Task: estimate the r²SCANh result for calcium aluminum silicon nitride (space group #9).
Answer: volume 11.6 Å^3/atom

Q: What does GGA-PBEsol give for rocksalt gadolinium monoarsenide?
A: The volume is 24.4 Å^3/atom.
In the lab, GdAs (Fm-3m) shows a volume of 25.08 Å³/atom (diffraction).

Q: What does rVV10 give for V2C (space group Pbcn)?
A: The volume is 11.1 Å^3/atom.
When it is measured, the volume is 10.99 Å³/atom (diffraction).

Task: estimate the revPBE result for B31 rhodium monogermanide.
Answer: volume 15.7 Å^3/atom
In the lab, it shows a volume of 15.01 Å³/atom (diffraction).

Task: estimate the PBE0 result for zincblende cuprous iodide.
Answer: volume 28.2 Å^3/atom
In the lab, CuI (F-43m) shows a volume of 27.74 Å³/atom (diffraction).

Task: estimate the vdW-DF2 result for zinc tungsten oxide (space group #13).
Answer: volume 11.9 Å^3/atom
As measured, ZnWO4 (P2/c) has a volume of 11.07 Å³/atom (293 K, diffraction).

Task: estimate the rev-vdW-DF2 result for Tl2Cd2(SO4)3 (space group P213).
Answer: volume 14.8 Å^3/atom
Measurements on it find a volume of 14.89 Å³/atom (295 K, diffraction).

Task: estimate the r²SCAN result for orthorhombic potassium tetrathioantimonate.
Answer: volume 29.4 Å^3/atom
Experimentally, K3SbS4 (Cmc21) has a volume of 29.12 Å³/atom (diffraction).

Q: What does r²SCAN+D3 give for Heusler NbNi₂Sn?
A: The volume is 14.3 Å^3/atom.
When NbNi2Sn (Fm-3m) is measured, the volume is 14.58 Å³/atom (diffraction).

Q: What does AM05 give for stannite CZGeSe (space group #121)?
A: The volume is 21.6 Å^3/atom.
When it is measured, the volume is 21.73 Å³/atom (diffraction).

Task: estimate the B3LYP result for orthopyroxene-type manganese metagermanate.
Answer: volume 12.8 Å^3/atom
As measured, it has a volume of 12.07 Å³/atom (diffraction).

Task: estimate the PBE0 result for alpha-beryllium dichloride (space group #72).
Answer: volume 29.2 Å^3/atom
In experiments on it, the volume is 22.58 Å³/atom (diffraction).

Q: What does revPBE+D3 give for Ge₃La₅ (space group #193)?
A: The volume is 29.0 Å^3/atom.

Task: estimate the GGA-PBE result for ferroelectric LiTaO3 (space group R3c).
Answer: volume 10.8 Å^3/atom
Measurements on LiTaO3 (R3c) find a volume of 10.57 Å³/atom (293 K, diffraction).

Q: What does vdW-DF-cx give for B2 LaMg?
A: The volume is 30.2 Å^3/atom.
In experiments on LaMg (Pm-3m), the volume is 31.05 Å³/atom (diffraction).

Q: What does vdW-DF2 give for tetratitanium heptaoxide (space group #2)?
A: The volume is 11.2 Å^3/atom.
When it is measured, the volume is 10.56 Å³/atom (diffraction).